MgIrAgIn [F-43m], Pt substituting for Ag, 1 in 8 by MS0 => density of states within about 0.4 eV of the Fermi level 0.374 states/eV per atom
Y5SbBi4 [Immm, #71] by SevenNet-l3i5 (machine-learned potential) => formation energy -0.95 eV/atom
scandium monogermanide [Cmcm, #63], arsenic on the germanium site, dopant: As, 7.14% by HSE06 => density of states within about 0.4 eV of the Fermi level 0.376 states/eV per atom
Cu4InSb [F-43m, #216], lead on the antimony site, 1 out of 4 by BLYP (remark: doubtful: it includes the strain energy of another functional's geometry) => substitution energy -0.21 eV
1T-palladium diselenide, (11-20) surface plane, film 5.6 angstroms in thickness by HSE06 => calculated band gap 0.00 eV [measured: bulk PdSe2 (layered pentagonal, Pbca): band gap 0.49 eV (300 K, photoconductor spectral response)]
MgPd5 [R32, #155], nickel on the palladium site (next to 2 Mg and 10 Pd), 1 out of 20 by PBEsol => density of states within about 0.4 eV of the Fermi level 1.250 states/eV per atom, spin polarisation near the Fermi level -9.97 %, net spin moment of the cell 1.725 μB, largest spin moment on one atom 0.661 μB
Sc6Zr2Ag [P-62m, #189], (10-10) surface plane, film 21.8 angstroms in thickness by WC (remark: doubtful: it includes the strain energy of another functional's geometry) => surface energy 1.70 J/m2
VSn2, (0001)-oriented film, ~7 Å thick, outermost Sn replaced by Pb by HSE12s => calculated band gap 0.00 eV
Hf3RhAu2Al3 [P-62m, #189] by PET-MAD-S 1.6 (machine-learned potential) => volume 17.5 Å³/atom
BaSrCdPBi [Cmc2_1, #36], (100) surface plane, film 9.2 angstroms in thickness by r2SCAN => ionization potential 3.46 eV
V2MoIr [Fm-3m, #225], platinum on the iridium site, 1 out of 8 by HSE06 => density of states within about 0.4 eV of the Fermi level 0.818 states/eV per atom
HfTi2GeO8 [Immm, #71] by HISS => calculated band gap 4.30 eV
Au4CuGa [Cmmm], (100) surface, 8.3 Å film by r2SCAN (remark: doubtful) => work function 4.82 eV
MgZn2S3 [Imm2, #44], (010) surface plane, film 17.4 angstroms in thickness by PBEsol => ionization potential 6.43 eV
CoPtNi2Al4 [I4/mmm, #139], neutral aluminum vacancy, 32-atom cell, chemical potentials of the pure elements by HSE06 (remark: doubtful: it includes the strain energy of another functional's geometry) => formation energy 2.55 eV
Zr4TiIn5 [P4/mmm], (110) surface, 4.4 Å film by HSE06 (remark: doubtful: it includes the strain energy of another functional's geometry) => surface energy 1.43 J/m2